First-principles data

Measurements on Dy6WO12 (phase not stated) find a formation enthalpy of -6543 kJ/mol (298 K). DFT (r2SCAN) predicts that Dy6WO12 in R-3 has an E_form of -3.7 eV per atom.
DFT (PBEsol) predicts that the (21-31) surface of InBi in P-6m2 (remark: perhaps lowered by a distortion) has a specific surface energy of 0.3 J m⁻².
r²SCAN, from the optical spectrum predicts that In3SnO6 in R-3, #148 has an intraband plasma energy ħω_p of 3.54 eV.
DFT (r2SCAN) gives phosphoryl nitride (PON) in Cc, #9 a ρ of 2.69 g/cc, a formation energy with respect to competing phases of -53 meV/atom and a crystal binding energy relative to isolated atoms of 4.95 eV per atom.
hybrid DFT (HSE06) gives FeGeS in Pmn2_1, #31 a calculated band-gap energy of 1.3 eV.
Measurements on SbOF (Pnma) find a volume of 16.62 Å³/atom (diffraction). DFT (r2SCAN) predicts that antimony(III) oxide fluoride (SbOF) in P4_1, #76 has a volume of 18 Å³ per atom.
r²SCAN+rVV10 predicts that a (131)-oriented surface of KTlGa2Te3 in P2/m, #10 has a specific surface energy of 0.3 J m⁻².
DFT (r2SCAN) predicts that a (112)-oriented surface of MgZn2NF3 in P4/mmm, #123 (remark: may be polar) has a specific surface energy of 1.2 J m⁻².
DFT (r2SCAN) gives a (010)-oriented surface of BeGeN2 in Pmc2_1, #26 (remark: may be polar) a specific surface energy of 2.3 J m⁻².
As measured, Mg3Sb2 (P-3m1) has a thermal conductivity of 2.08 W/(m K) (295 K). Boltzmann equation in PET-MAD, on a structure that the potential relaxed and DFT didn't gives trimagnesium diantimonide (Mg3Sb2) in P4_2/nmc, #137 (temperature: 300) an average lattice thermal conductivity at 300 K from the Boltzmann transport equation with a machine-learned potential of 4.51 W/(m·K), a largest eigenvalue of the κl tensor at 300 K (MLIP + BTE) of 5.27 W/(m·K), a lattice thermal conductivity along the least conductive direction at 300 K (BTE, machine-learned potential) of 2.99 W/(m·K), a MLIP-based Boltzmann-transport lattice thermal conductivity anisotropy (highest/lowest direction) at 300 K of 1.76, an isotopically pure mean κL at 300 K (MLIP, BTE) of 4.57 W/(m·K) and an average fractional linewidth Γ/ω at T = 300 K from the phonon BTE with an ML potential of 1.83 %.
Measurements on WSe2 (P63/mmc) find a Young's modulus of 258.6 GPa (monolayer). r²SCAN+rVV10 gives 3R-WSe2 in R3m a shear modulus G of 36 GPa and a Young's modulus of elasticity of 88 GPa.
r²SCAN, from the optical spectrum predicts that Ta2S in P4/nmm, #129 has an intraband plasma energy ħω_p of 3.56 eV.
DFT (r2SCAN) gives Be5PtTe6 in P4_2/mmc, #131 a volume of 23 Å³ per atom.
When ZrSiO4 (I41/amd) is measured, the density is 4.7 g/cm³ (zircon, mineral). DFT (PBEsol) predicts that zircon (ZrSiO4) has a ρ of 4.65 g/cc and a formation energy with respect to competing phases of -36 meV/atom.
DFT (r2SCAN) gives LiSc2O3 in Cmmm, #65 a ρ of 3.94 g/cc, a formation energy with respect to competing phases of 26 meV/atom, a crystal binding energy relative to isolated atoms of 6.24 eV per atom and a density of states at the Fermi level of 0.21 per eV per atom.
DFT (r2SCAN) gives ZnSc8Hf6N15 in C2/m, #12 a spectral width of the transparent region above the lowest plasmon frequency of 0.67 eV, a CIE 1976 a,b chroma of 59, a lightness in CIE L*a*b* colour space of 44, a red–green coordinate a* of 59, a b* value of -6 and a lowest of the three principal plasma energies of 3.68 eV.